Simulation summary

1. Bi₂Ga₄O₈(O₂) (P2₁2₁2): r2SCAN+rVV10 volume 13 Å³/atom
2. h-boron nitride (P6₃/mmc): r2SCAN+rVV10 volume 9 Å³/atom [measured: volume = 9.04 Å³/atom (diffraction)]
3. MgSn18S41 (P1): r2SCAN+rVV10 shear modulus 13 GPa, Young's modulus 32 GPa
4. Bi2Te3 (C2/m), no spin: r2SCAN+rVV10 formation energy -0.3 eV/atom [measured: Bi2Te3 (R-3m): formation enthalpy = -77.4 kJ/mol (298 K)]
5. ZrSn₂O₄ (I4/mmm): r²SCAN shear modulus 46 GPa, Young's modulus 110 GPa
6. (1 2 1) Ni₉Sn surface (P4/m): r²SCAN work function 4.8 eV
7. zinc-blende CoO (F-43m): r2SCAN+U shear modulus 36 GPa, Young's modulus 100 GPa [measured: CoO (cubic, Fm-3m): shear modulus = 71.3 GPa (single crystal, 298 K, Hill average from single-crystal moduli), Young's modulus = 186 GPa (293 K, polycrystal average from single-crystal data)]
8. K₄W₂OCl₁₀ (I4/mmm): r2SCAN+U+rVV10 magnetic moment 0.0 μB/atom
9. Ti7SiN8 (Fm-3m): r²SCAN computed band gap 0.0 eV
10. Cs₃SiH₃I₂ (P3m1): r²SCAN formation energy -0.9 eV/atom
11. (101̄2) Ba₅AuSb₃ surface (P6₃/mcm): r²SCAN surface energy 0.5 J/m2
12. Ti4CrAl15 (I4/m): PBEsol bulk modulus 116 GPa
13. Cu2MoO3 (P3): r²SCAN density 5.64 g/cm³, energy above competing phases 59 meV/atom, cohesive energy 4.98 eV/atom, states at Fermi level 0.14 per eV per atom
14. BiRu₂O₅ (P1̄): r2SCAN+rVV10 volume 12 Å³/atom
15. Ra2ThO4 (Pbam): HSE06 magnetic moment 0.0 μB/atom
16. 4H-strontium manganese trioxide: r2SCAN+U formation energy -2.5 eV/atom
17. Li₇CdMn₆S₇Br₇ (R3): r2SCAN+U+rVV10 formation energy -1.3 eV/atom
18. NbCrSn₄ (F222): PBEsol formation energy 0.0 eV/atom
19. NbFeC (P4/nmm): r²SCAN bulk modulus 229 GPa
20. SnS₃ (P3̄): r2SCAN+rVV10 formation energy -0.4 eV/atom
21. PbZr3O2 (Pc): r2SCAN+rVV10 (remark: the magnetic order is undecided) magnetic moment 0.0 μB/atom
22. FeCrN₂ (I4̄2d): r²SCAN bulk modulus 193 GPa
23. vanadia (V₂O₅) (P4/nmm): HSE06 computed band gap 2.2 eV [measured: V2O5 (orthorhombic layered (Pmmn)): optical gap = 2.3 eV (single crystal, 300 K, transmission EELS)]
24. Ti₂Al₂C₃O (P3̄m1): r²SCAN bulk modulus 211 GPa
25. Ca₅VP₄ (P3m1): r²SCAN formation energy -1.0 eV/atom
26. NiCr2ZrO6 (P-1): r2SCAN+U volume 11 Å³/atom
27. BiSc₂O₅ (C2/c): r2SCAN+rVV10 magnetic moment 0.0 μB/atom
28. Mg2C3 (Pnnm): r²SCAN density 2.24 g/cm³, energy above competing phases 59 meV/atom, cohesive energy 5.19 eV/atom [measured: density = 2.21 g/cm³ (X-ray density)]
29. Mg₃ScN₃ (P6₃/mmc): r²SCAN magnetic moment 0.0 μB/atom
30. Mg3TiO4 (P-3m1): r2SCAN+U (remark: the magnetic order is undecided) magnetic moment 0.1 μB/atom
31. alpha-niobium hemicarbide (Pnma): r²SCAN density 7.78 g/cm³, energy above competing phases -65 meV/atom, cohesive energy 7.42 eV/atom, states at Fermi level 0.20 per eV per atom [measured: Nb2C (Mo2C type, hexagonal, P63/mmc): density = 7.85 g/cm³ (calculated from the lattice); Nb2C (hexagonal, P63/mmc): cohesive energy = 8.1 eV per atom (atomization energy from thermochemical data at 298 K)]
32. YTa3N6 (Ia-3): r²SCAN density 9.55 g/cm³, energy above competing phases 44 meV/atom, cohesive energy 7.06 eV/atom